Calculated properties

[DFT-LDA] awaruite (FeNi3): net magnetic moment μ = 1.14 Bohr magnetons per atom [measured: saturation moment per atom = 1.183 μB (magnetic induction)]
[DFT (PBEsol)] trigonal MoBaAsO6 (space group P312, #149): net magnetic moment μ = 0.00 Bohr magnetons per atom
[DFT-LDA] cesium sodium iron chloride double perovskite, sheared by +0.75% between the [001] and [110] axes: net magnetic moment μ = 0.50 Bohr magnetons per atom
[r²SCAN+rVV10] orthorhombic PtCo4 (space group Immm, #71): net magnetic moment μ = 1.60 Bohr magnetons per atom
[r²SCAN+rVV10] cubic SnFeMn2 (space group F-43m, #216): net magnetic moment μ = 2.29 Bohr magnetons per atom [measured: SnFeMn2 (alloy, P63/mmc): saturation moment per atom = 1.045 μB (5 K, neutron powder diffraction)]
[hybrid DFT (HSE06)] cubic CoFeNbSi (space group F-43m, #216): net magnetic moment μ = 0.50 Bohr magnetons per atom
[hybrid DFT (HSE06)] rhombohedral NiSnO3 (nickel stannate) (space group R-3, #148), uniaxial strain ∥ [11-20]: -0.75%: net magnetic moment μ = 0.40 Bohr magnetons per atom
[hybrid DFT (HSE06)] Heusler GaMnCo2, uniaxial strain ∥ [111]: +3%: net magnetic moment μ = 1.89 Bohr magnetons per atom [measured: unstrained GaMnCo2 (L21 full Heusler (Cu2MnAl type), Fm-3m): saturation moment per atom = 1.012 μB (magnetometry)]
[DFT (PBEsol)] monoclinic Mn2Pb2S3Te (space group Pm, #6): net magnetic moment μ = 0.00 Bohr magnetons per atom
[hybrid DFT (HSE06)] copper molybdate-III (remark: not the ground state): net magnetic moment μ = 0.17 Bohr magnetons per atom
[r²SCAN+rVV10] monoclinic Mn2F3I (space group Cm, #8) (remark: not the ground state): net magnetic moment μ = 1.67 Bohr magnetons per atom
[DFT-LDA] tetragonal AgCoHf4 (space group P4/mmm, #123): net magnetic moment μ = 0.03 Bohr magnetons per atom
[hybrid DFT (HSE06)] rhombohedral Tb2B (space group R-3m, #166): net magnetic moment μ = 4.66 Bohr magnetons per atom
[r²SCAN+rVV10] CoCuAu8 (space group Cmmm) (remark: not the ground state): net magnetic moment μ = 0.19 Bohr magnetons per atom
[DFT-LDA] ReFe4 (space group I4/mmm): net magnetic moment μ = 1.73 Bohr magnetons per atom
[HISS] Mn2RuSi (space group F-43m): net magnetic moment μ = 2.01 Bohr magnetons per atom